C8H14O4 [P1], -1% biaxial strain in the (010) plane / MACE-MPA-0+D3(BJ) (machine-learned potential) (remark: doubtful: it relaxed to a cell whose proportions differ from the given one's by over 8%) / cell volume per atom 9.0 Å³ per atom; vs experimental value: unstrained C8H14O4 (P1): volume = 8.53 Å³/atom (296 K, diffraction)
silicon(IV) oxide [No. 1] / DFT-r2SCAN / cell volume per atom 17.1 Å³ per atom; vs experimental value: volume = 14.74 Å³/atom (diffraction)
U2Ir2In [P4/mbm] / DFT-PBEsol / cell volume per atom 20.0 Å³ per atom
scandium gold vanadium oxide (ScAuV<sub>2</sub>O<sub>7</sub>) [No. 5] / DFT-PBEsol / cell volume per atom 13.6 Å³ per atom
lanthanum palladium aluminum silicide (La<sub>2</sub>Pd<sub>4</sub>Al<sub>3</sub>Si) [No. 115] / DFT-r2SCAN / cell volume per atom 19.4 Å³ per atom
AuCuF<sub>2</sub>Pb<sub>2</sub>S<sub>2</sub> [No. 115] / DFT-PBEsol / cell volume per atom 17.4 Å³ per atom
HfTiSnS₆ [R3̄, no. 148], R-3 order with 0% unlike pairs / MACE-MPA-0+D3(BJ) (machine-learned potential) (remark: doubtful: it relaxed to a cell whose proportions differ from the given one's by over 8%) / cell volume per atom 20.8 Å³ per atom
CeNiSi [P63/mmc] / DFT-r2SCAN / cell volume per atom 18.6 Å³ per atom
intermetallic Ca<sub>2</sub>RuCoSn<sub>4</sub> [No. 38] / MACE-MPA-0 (machine-learned potential) / cell volume per atom 21.9 Å³ per atom
L21 Co<sub>2</sub>SnTi, (110) biaxial strain, ε = +3% / DFT (LDA) (remark: doubtful) / cell volume per atom 13.6 Å³ per atom; vs experimental value: unstrained Co2SnTi (Fm-3m): volume = 14.02 Å³/atom (diffraction)
Li3LaSb2 [P-3m1] / DFT-r2SCAN / cell volume per atom 23.2 Å³ per atom
Ga<sub>3</sub>In<sub>3</sub>PSb<sub>5</sub> [No. 6], +1.6% axial strain in the [001] direction / DFT-r2SCAN / cell volume per atom 30.6 Å³ per atom